Q: What does TPSS give for rhombohedral ordered PdGe0.25Si0.75 in R3?
A: The density of states within about 0.2 eV of the Fermi energy is 0.302 states/eV per atom.

Q: What does PET-MAD-S 1.6 (machine-learned potential) give for In5AlN6 in Cm?
A: The formation energy from the elements is -0.34 eV/atom.

Q: What does PBE+U give for Li3Cr2Fe2O8 in C2/m?
A: The largest single-site spin moment (m_max) is 4.290 μB.

Task: estimate the Tersoff (force field) result for monoclinic Si4C in Cm.
Answer: cell volume per atom 15.7 Å³/atom

Q: What does DFT-PBE give for Pd in Fm-3m?
A: The density of states within about 0.2 eV of the Fermi energy is 2.240 states/eV per atom, the mean carrier speed at the Fermi energy is 2.811 10⁵ m/s, the VRH shear modulus G is 47.76 GPa, the Young's modulus (Voigt–Reuss–Hill average) is 131.1 GPa, the single-crystal elastic constant C11 is 207.0 GPa and the single-crystal elastic constant C12 is 153.6 GPa.
In experiments on it, the shear modulus is 44.1 GPa (polycrystal, 293 K), the Young's modulus is 112 GPa (in tension), the C11 is 227 GPa (single crystal) and the C12 is 175.2 GPa (280 K).

Q: What does TPSS give for monoclinic Sn2Ge2SeTe3 in Cm (ε_[001] = -3%, uniaxial)?
A: The calculated E_g^dir is 0.382 eV.

Q: What does DFT (LDA) give for rock salt VC in Fm-3m?
A: The cell volume per atom is 8.6 Å³/atom.
When it is measured, the volume is 9.14 Å³/atom (diffraction).

Q: What does GFN1-xTB (tight binding) give for rhombohedral ordered Ge0.2Si0.8 in R3m (ε_[11-20] = +3%, uniaxial)?
A: The cell volume per atom is 22.7 Å³/atom.